TASK run on beta-B2O3 (Cmc21), Br substituting for O (3-fold site), 1 in 18 finished: total spin magnetic moment of the cell = 0.998 μ_B, highest spin magnetic moment among all atomic sites = 0.298 μ_B
r2SCAN meta-GGA run on tetragonal Cu8Fe (0 0 1) (I4/mmm, #139), slab thickness = 3.5 Å (remark: not the ground state) finished: near-EF spin polarization = -12.99 %, highest spin magnetic moment among all atomic sites = 3.216 μ_B
r2SCAN meta-GGA run on rhombohedral Zn2HgS3 (R3, #146), neutral sulfur-site vacancy (site 1 of 4), 24-atom host supercell finished: mean radial shift ⟨Δr⟩ of the defect's first neighbours (negative if inward) = -0.209 angstrom, max. displacement of host atoms = 0.798 angstrom
vdW-DF-cx run on Ti3Si5Ge (C2) (remark: doubtful: it includes the strain energy of another functional's geometry) finished: formation energy from the elements = -0.6 eV/atom
DFT (PBEsol) run on alpha-cristobalite GeO2 (1 0 0), slab thickness = 12.5 Å finished: surface energy per unit area = 0.5 J/m2
MGGAC run on tetragonal Ir4Ru (1 0 0) (I4/m, #87), slab thickness = 9.0 Å finished: electronic DOS in a window of about ±0.2 eV centered on the Fermi energy = 1.216 states/eV per atom
PET-OMAD-S (machine-learned potential) run on La6GeTe5 (C2/m), Se substituting for Te (site 3 of 3), 1 in 15 finished: substitution energy = -0.8 eV
DFT (PBEsol) run on tetragonal AlInAg6 (P4/mmm, #123), substitutional cadmium on the silver site (next to 8 Ag, 2 Al and 2 In), substituted fraction x = 1/24 finished: substitution energy = 0.1 eV
r2SCAN+SOC run on tetragonal CuNb4Si (P4/mcc, #124), substitutional gold on the copper site, substituted fraction x = 1/4 finished: electronic DOS in a window of about ±0.4 eV centered on the Fermi energy = 0.829 states/eV per atom
r2SCAN meta-GGA run on rhombohedral ZnCd3Se2Te2 (R3m, #160), substitutional sulfur on the selenium site (site 1 of 2), substituted fraction x = 1/8 finished: calculated widest band gap in the vicinity of the Fermi level = 0.665 eV, calculated occupied-unoccupied gap = 0.665 eV
HSE06 hybrid DFT run on hexagonal Sn2Pd6Te (P-62m, #189), neutral tin-site vacancy, pure-element reservoirs, 27-atom supercell (remark: doubtful: it includes the strain energy of another functional's geometry) finished: E_form = 2.2 eV
DFT (PBEsol) run on hexagonal Y2O3 (10-11) (P-3m1, #164), slab thickness = 11.1 Å finished: calculated Eg (direct) = 0.361 eV; vs observed: bulk Y2O3 (Ia-3): band gap = 5.5 eV
BEEF-vdW run on trigonal Mo2Nb2Ta3P7 (P3m1, #156) finished: electronic DOS in a window of about ±0.4 eV centered on the Fermi energy = 0.348 states/eV per atom
BEEF-vdW run on tetragonal Ni2ScGe2 (1 0 0) (I4/mmm, #139), slab thickness = 3.9 Å (remark: doubtful: it includes the strain energy of another functional's geometry) finished: surface energy per unit area = 1.3 J/m2
HSE12s run on orthorhombic Mo6NbTa5 (0 0 1) (Immm, #71), slab thickness = 20.3 Å finished: calculated band gap Eg = 0.0 eV
PET-OMat-S (machine-learned potential) run on monoclinic AlGa4N3P2 (C2, #5) (remark: without LO-TO splitting) finished: highest optical phonon frequency at Γ = 613 1/cm
HSE06 hybrid DFT run on monoclinic Al4Mo (Cm, #8), substitutional zinc on the aluminum site (site 1 of 7), substituted fraction x = 1/24 finished: electronic DOS in a window of about ±0.4 eV centered on the Fermi energy = 0.286 states/eV per atom
HSEsol run on orthorhombic Sn2CuSr (0 0 1) (Cmcm, #63), slab thickness = 4.5 Å finished: electronic DOS in a window of about ±0.2 eV centered on the Fermi energy = 0.627 states/eV per atom
HSE06 hybrid DFT run on tetragonal Y3Mg4Sr (P4/mmm, #123), substitutional silver on the magnesium site, substituted fraction x = 1/16 finished: electronic DOS in a window of about ±0.4 eV centered on the Fermi energy = 0.762 states/eV per atom
r2SCAN+D3(BJ) run on tetragonal Hf3Te2 (I4/mmm, #139) finished: unit cell dimension a = 3.681 angstrom, unit cell dimension c = 18.19 angstrom; vs observed: a = 3.684, c = 17.901 Å (cell quoted from ICSD entry 75936)
r2SCAN meta-GGA run on hexagonal Mg3Ca (10-10) (P6_3/mmc, #194), slab thickness = 11.7 Å finished: average nearest-neighbor distance = 3.197 angstrom, slab thickness between the outermost nuclei = 10.11 angstrom, shortest interatomic distance = 3.096 angstrom
optPBE-vdW run on orthorhombic AlCr2VB4 (Pmmm, #47) finished: electronic DOS in a window of about ±0.4 eV centered on the Fermi energy = 0.400 states/eV per atom
PET-MAD-S 1.6 (machine-learned potential) run on cubic In2RhIr (1 1 0) (Fm-3m, #225), slab thickness = 11.3 Å finished: surface energy per unit area = 1.3 J/m2
DFT (PBEsol) run on Mg2FeTaO6 (R3) (remark: not the ground state) finished: formation energy from the elements = -2.4 eV/atom